Computed values

triclinic VCsOBrCl3 (space group P1) by DFT-PBEsol (remark: doubtful) => static dielectric constant ε0 7.6
rhombohedral SrCaICl3 (space group R3m) by DFT (LDA) (remark: doubtful: it includes the strain energy of another functional's geometry) => heat of formation -2.45 eV per atom
Rh2O3(II)-type indium sesquioxide by DFT-HSE06 => theoretical lowest direct bandgap 2.527 eV; vs measured: In2O3 (cubic bixbyite, Ia-3): band gap = 2.9 eV
monoclinic silicon(IV) oxide (space group C2), -0.8% biaxial strain parallel to (010) by DFT-r2SCAN => average volume per atom 14.9 A^3/atom; vs measured: unstrained SiO2 (P3121): volume = 12.56 Å³/atom (diffraction)
monoclinic CuZnBa4O6 (space group C2/m) by DFT-HSE06 (remark: doubtful) => hole effective mass (harmonic mean over directions) 1.755 m0
zinc blende gallium(III) antimonide (space group F-43m), strained +2.4% in shear between [001] and [110] by PBE0 => theoretical lowest direct bandgap 1.358 eV, energy relative to the unstrained structure 2.367 meV/atom, tangential stress 1.114 GPa; vs measured: unstrained GaSb (cubic, F-43m): band gap = 0.7 eV (300 K)
NaLiO2 (space group P63/mmc) by DFT-PBEsol => hole effective mass (harmonic mean over directions) 1.411 m0, shear modulus (VRH average) 40.59 GPa, Young's modulus E in the Hill approximation 100.4 GPa, single-crystal elastic constant C11 127.3 GPa, single-crystal elastic constant C12 38.29 GPa
TiO2-II (space group Pbcn), -1.2% uniaxial strain along [010] by Buckingham (force field) => average volume per atom 10.0 A^3/atom; vs measured: unstrained TiO2 (P42/mnm): volume = 10.39 Å³/atom (diffraction)
monoclinic RhAlLi2O4 (space group P2/m) by RPA@r²SCAN => heat of formation -2.22 eV per atom
α-PbO (space group P4/nmm), +1.6% uniaxial strain along [100], other dimensions held by rVV10 => lowest zone-centre optic mode frequency (negative when imaginary) 80.06 1/cm
trigonal Ti2Sr3GeO9 (space group P-3m1) by DFT-r2SCAN (remark: doubtful) => hole effective mass (harmonic mean over directions) 1.114 m0
monoclinic PdTeO3 (space group P21/m), -1% biaxial strain parallel to (001) by rMGGAC => theoretical energy band gap 0.84 eV
HfZr3Pd2 (space group P4mm) by DFT-r2SCAN => length of lattice vector a 3.317 Å, lattice parameter c 10.82 Å, ρ_calc 9.280 g/cm^3, average nearest-neighbor distance 2.888 Å, average distance from Hf to its 14 nearest neighbors 3.151 Å
half-Heusler titanium cobalt antimonide, +0.8% biaxial strain parallel to (001) by PBE0 => theoretical lowest direct bandgap 3.232 eV
trigonal Nb4CP2N (space group P-3m1) by DFT-PBEsol => incompressibility 241 GPa
orthorhombic ZnNaCl3 (space group Cmc21) by HSE06+D3(BJ) => lowest zone-centre optic mode frequency (negative when imaginary) 30.18 1/cm
tetragonal tantalum monoarsenide (space group I41md) by DFT-PBEsol => average volume per atom 17.1 A^3/atom
tetragonal GaY2 (space group I4/mmm) by optPBE-vdW => heat of formation -0.40 eV per atom
trigonal Sn3Ge2S10 (space group P-3m1), -2.4% biaxial strain parallel to (0001) by DFT-HSE06 => theoretical lowest direct bandgap 1.817 eV
monoclinic Cd4SeS2Te (space group Pm) by DFT (LDA) => average electron effective mass 0.07 m0
monoclinic Na2TeBr4I2 (space group C2/m) by PET-OMAD-S+D3(BJ) (machine-learned potential) => heat of formation -1.08 eV per atom
Sr2Hg4AlInSi2 (space group C2) by DFT-HSE06 => theoretical energy band gap 0.00 eV
monoclinic HgCdSeS (space group Cc) by DFT-HSE06 => average volume per atom 27.4 A^3/atom
monoclinic VSb4 (space group C2/c) by PET-OMat-S (machine-learned potential) (remark: without LO-TO splitting) => highest Γ-point phonon frequency 242 1/cm
cubic PbNi2O4 (space group Fd-3m) by DFT-HSE06 (remark: doubtful) => theoretical energy band gap 0.83 eV
rhombohedral GaW2C (space group R3m) by SevenNet-0 (machine-learned potential) => incompressibility 197 GPa
tetragonal AgAsN2 (space group I-42d) by optB88-vdW => average volume per atom 13.5 A^3/atom
tetragonal AlYLi2O4 (space group I-42m) by PET-OMAD-S (machine-learned potential) => shear modulus (VRH average) 55.01 GPa, Young's modulus E in the Hill approximation 141.6 GPa, single-crystal elastic constant C11 322.1 GPa, single-crystal elastic constant C12 73.84 GPa, single-crystal elastic constant C13 61.38 GPa, single-crystal elastic constant C33 105.5 GPa
In4AlSb5 (space group I-4m2), +1.5% shear strain between [110] and [001] by HISS => theoretical lowest direct bandgap 1.034 eV, energy relative to the unstrained structure 0.847 meV/atom, tangential stress 0.546 GPa
trigonal ZnHg3S3Se (space group P3m1) by DFT-PBEsol => incompressibility 59 GPa
Rb2AgAlCl6 (space group Fm-3m) by DFT-r2SCAN => ρ_calc 3.350 g/cm^3, average nearest-neighbor distance 2.622 Å, length of lattice vector a 10.09 Å, mean distance between the aluminum site and the 6 closest atoms 2.338 Å
monoclinic GaAlFe4Zr4 (space group C2/m) by DFT-PBEsol => incompressibility 158 GPa